Q: What does r2SCAN meta-GGA give for a 2D form of Re2S2SeTe (remark: doubtful)?
A: The work function is 4.8 eV.

Task: estimate the DFT (PBEsol) result for Ta3P4 (tantalum phosphide) in Immm, orthorhombic.
Answer: formation energy -0.7 eV/atom

Q: What does DFT-LDA give for C5H10N2NiO8 in P-1, triclinic?
A: The volume is 9 Å³/atom.
When it is measured, the volume is 9.37 Å³/atom (200 K, diffraction).

Task: estimate the MACE-MPA-0 (machine-learned potential) result for NbSe in Cmcm.
Answer: volume 18 Å³/atom

Q: What does PBEsol0 give for SnPtS4 (tin platinum sulfide) in P2/m, monoclinic?
A: The theoretical smallest direct gap is 2.799 eV.

Q: What does HSEsol give for the Sc-Fe-Al-Sn compound Sc2FeAl4Sn2 in I4/mmm, tetragonal (remark: without LO-TO splitting)?
A: The highest zone-center phonon frequency is 425 cm-1.

Task: estimate the r2SCAN meta-GGA result for HfLaNO2 in Pmma, orthorhombic (at 2.5 GPa).
Answer: mean electron effective mass 0.55 m_e

Q: What does PET-OMAD-S (machine-learned potential) give for SnSi6C3Ge4 in Imm2?
A: The volume is 17 Å³/atom.